Simulation summary

formula; symmetry; case; theory; computed band gap Eg [eV]; experimental value
ordered Hg₀.₅Zn₀.₅Se; R3m; -; M06-SX; 0.9; -
Mg3N2; P63/mmc; +2% biaxial strain in the (0001) plane; SCAN+rVV10; 1.8; unstrained Mg3N2 (Ia-3): band gap 2.8 eV
B1 C4 Cu1 N4; P-43m; -; OFR2; 3.3; -
As1 Ga2 In2 Sb3; R3m; -; LAK; 0.0; -
ZrAuZn₄ intermetallic; P6/mmm; +1.6% isotropic strain within the (11-20) plane; HSE12s+SOC; 0.0; -
B2 O4 Pt1; C2/c; -; r2SCAN; 0.0; -
copper tin lead telluride Cu₄SnPbTe₆; Cm; -; MS2; 0.0; -
CuPt-ordered Ga₀.₅Al₀.₅As; R3m; pressurized to 1 GPa; vdW-DF3-opt2; 0.7; -
Ga3PAsSb; Imm2; -; HSE06; 1.1; -
Hg1 In2 Se1 Te3; Cm; -; r2SCAN; 0.8; -
rubidium gold carbide RbAuC₂; P4/mmm; -1.5% [001] uniaxial strain; vdW-DF-cx; 1.9; -
lithium iridium selenide LiIrSe₂; R-3m; -3% isotropic strain within the (11-20) plane; HSE06; 1.5; -
hafnium tungsten molybdenum telluride HfWMo₂Te₈; C2; -; SCAN; 0.0; -
Al4AsS3; I4/mmm; +3.6% uniaxial strain along [001], other dimensions held; PBEsol; 0.0; -
magnesium yttrium fluoride MgY₂F₈; C2/m; -; HSE06; 9.6; -
Al2 As1 Ga2 P3; Pmm2; -; r2SCAN; 1.7; -
AlB2-type ScB₂; P6/mmm; +1.5% [0001] uniaxial strain; LDA; 0.0; unstrained ScB2 (P6/mmm): band gap 0 eV (a metal, no gap)
magnesium silver phosphide MgAg₄P₂; P4₂/mnm; -; TASK; 0.0; -
cesium sodium niobium oxide CsNaNb₂O₆; Pm; -; TPSSh; 2.7; -
Ge1 Mo2 Si1 Ti2; P4mm; at the lattice parameters of Ti₂V₂GeSi; HSE06; 0.0; -
lanthanum scandium indium nitride LaScIn₂N₄; C2/m; -; DD-r²SCANH; 2.5; -
wurtzite ZnS; P63mc; -1% biaxial strain in the (10-10) plane; DD-RSH-CAM; 4.1; unstrained ZnS (2H, P63mc): band gap 3.89 eV
pyrochlore Lu₂Ti₂O₇; Fd-3m; -1% [001] uniaxial strain; mBEEF; 3.1; -
zinc scandium tin nitride ZnSc₂SnN₄; I-4; at the lattice parameters of ZnAl₂SnN₄; HISS; 4.4; -